Calculated properties

cubic SnLiMg in F-43m / PET-MAD-S 1.6 (machine-learned potential) / volume 22.0 Å^3/atom
orthorhombic ordered InSe0.5S0.5 in Pmn21 / PET-OMat-S (machine-learned potential) / volume 27.9 Å^3/atom
orthorhombic ordered Si0.5Ge0.5C7 in Imm2 / GFN1-xTB (tight binding) / volume 7.1 Å^3/atom
SnF2 in Fm-3m / SevenNet-l3i5 (machine-learned potential) / volume 17.1 Å^3/atom [experiment: SnF2 (P212121): volume = 18.11 Å³/atom (diffraction)]